compound	space group	method	remark	result	lab value
AgPdHf	I4mm	r2SCAN meta-GGA	-	imaginary dielectric function ε2 (interband only) at 3 eV 9.4; imaginary dielectric function ε2 (interband only) at 5 eV 14	-
K2Fe(CO3)2	C2/m	r2SCAN+U	-	largest sphere-integrated spin magnetic moment 3.49 μB	-
Ba8Al3	P-1	r2SCAN meta-GGA	-	ΔHf -0.11 eV/atom	-
C13H18O6	C2	r2SCAN+rVV10	-	energy above the convex hull 223 meV/atom; crystal binding energy relative to isolated atoms 4.66 eV/atom; mass density 1.43 g/cc	-
Ni(IO3)2 (nickel diiodate)	P21	r2SCAN meta-GGA	-	mean Bader atomic volume of nickel 8.8 Å3; mean Bader atomic volume of iodine 16.3 Å3; mean Bader atomic volume of oxygen 14.9 Å3	-
ZnLiKCl4	P21/m	r2SCAN+rVV10	-	magnitude of e²qQ/h at the Li site 0.032 MHz; highest zero-field quadrupole resonance frequency of the Li nuclei 0.016 MHz; main component Vzz of the EFG tensor at Zn 3.24 ×10²¹ V/m²; zinc electric field gradient (EFG) asymmetry parameter 0.82; magnitude of e²qQ/h at the Zn site 9.54 MHz; highest zero-field quadrupole resonance frequency of the Zn nuclei 2.60 MHz	-
Ga2Pt4MgLa	R-3m	r2SCAN meta-GGA	-	first-neighbor distance r(Mg–Pt) 2.56 angstrom; first-neighbor distance r(Pt–Ga) 2.57 angstrom; first-neighbor distance r(La–Pt) 3.13 angstrom	-
Mo2AmO7F	P2/c	r2SCAN meta-GGA	-	net spin moment 0.00 Bohr magnetons per atom	-
CoGa2IrO8	Cmmm	r2SCAN+U	-	main component Vzz of the EFG tensor at Co 10.5 ×10²¹ V/m²; cobalt electric field gradient (EFG) asymmetry parameter 0.99; magnitude of e²qQ/h at the Co site 107 MHz; highest zero-field quadrupole resonance frequency of the Co nuclei 20.5 MHz; main component Vzz of the EFG tensor at Ga 3.69 ×10²¹ V/m²; gallium electric field gradient (EFG) asymmetry parameter 0.59	-
OsMo2B2	Pnnm	r2SCAN meta-GGA	-	unscreened plasma frequency 3.77 eV; rms band velocity at the Fermi level 3.24 ×10⁵ m/s; resistivity–mean free path product (ρλ) 12.6 ×10⁻¹⁶ Ω m²; lowest Drude plasma frequency 3.21 eV; maximum Drude plasma frequency 4.33 eV; electrical resistivity times electron mean free path (ρ·λ) for transport along the best axis 9.57 ×10⁻¹⁶ Ω m²	-
Mg4Ir2InSi	P-6m2	r2SCAN meta-GGA	-	mean Bader effective charge QB of Mg 1.55 e; mean Bader effective charge QB of Ir -3.04 e; mean Bader effective charge QB of In 0.02 e; mean Bader effective charge QB of Si -0.13 e	-
AlHo2	Pnma	r2SCAN meta-GGA	-	first-neighbor distance r(Ho–Al) 3.03 angstrom	-
Bi2LaRb3S6	C2/m	r2SCAN+rVV10	-	Rb 4p PDOS per atom integrated over occupied states 6.0; barycentre of the filled part of the Rb 4p band referenced to the valence band edge Ev -10.27 eV; La 5d PDOS per atom integrated over occupied states 1.7; La 4f PDOS per atom integrated over occupied states 0.2; barycentre of the filled part of the La 4f band referenced to the valence band edge Ev -0.94 eV; Bi 6s PDOS per atom integrated over occupied states 2.0	-
SnPt2Er	P63/mmc	r2SCAN meta-GGA	-	mean Bader atomic volume of erbium 14.8 Å3; mean Bader atomic volume of platinum 22.9 Å3; mean Bader atomic volume of tin 18.7 Å3	-
Rb2MnF5	P4/mmm	HSE06 hybrid DFT	-	calculated band gap 4.10 eV	-
Cr3Ti2Si	P63/mmc	r2SCAN meta-GGA	-	mean Bader effective charge QB of Ti 1.26 e; mean Bader effective charge QB of Cr -0.41 e; mean Bader effective charge QB of Si -1.29 e	-
Ta2Y2C3	C2/m	r2SCAN meta-GGA	-	Y 4d PDOS per atom integrated over occupied states 2.0; Ta 5d PDOS per atom integrated over occupied states 3.7; C 2p PDOS per atom integrated over occupied states 3.3; barycentre of the filled part of the C 2p band referenced to the Fermi energy -3.26 eV	-
CoMg2Ge2	C2/m	r2SCAN meta-GGA	-	density of states at the Fermi level 0.35 per eV per atom	-
Zn2MoTi3	P4/mmm	r2SCAN meta-GGA	-	mean Bader atomic volume of titanium 11.5 Å3; mean Bader atomic volume of molybdenum 21.2 Å3; mean Bader atomic volume of zinc 18.9 Å3	-
MoSi2 (moly disilicide)	Pnma	r2SCAN meta-GGA	metallic, and in good metals electrons carry most of the heat	Pugh's ratio B/G 1.28; compressional wave velocity 8.35 km/s; transverse sound velocity 5.16 km/s; Debye-averaged speed of sound 5.69 km/s; θD 702 K; κL,min 1.8 W/(m K)	MoSi2 (I4/mmm): Debye temperature 759 K (single crystal, from elastic constants, from pulse-echo elastic constants at room temperature)
SnHf3N2	P63/mmc	r2SCAN meta-GGA	-	resistivity × MFP, worst axis 24.1 ×10⁻¹⁶ Ω m²	-
MoInO4	P21/c	r2SCAN+U	-	mean Bader atomic volume of indium 11.7 Å3; mean Bader atomic volume of molybdenum 9.6 Å3; mean Bader atomic volume of oxygen 12.7 Å3	-
VTi4H10	I4/m	r2SCAN meta-GGA	-	3d-projected local density of states at the Fermi level per eV per titanium atom 1.14; 3d-projected local density of states at the Fermi level per eV per vanadium atom 1.56; 1s-projected local density of states at the Fermi level per eV per hydrogen atom 0.003	-
TiRhCrO6	P42nm	r2SCAN+U	-	first-neighbor distance r(Cr–O) 1.90 angstrom; first-neighbor distance r(Rh–O) 1.95 angstrom; first-neighbor distance r(Ti–O) 1.95 angstrom	-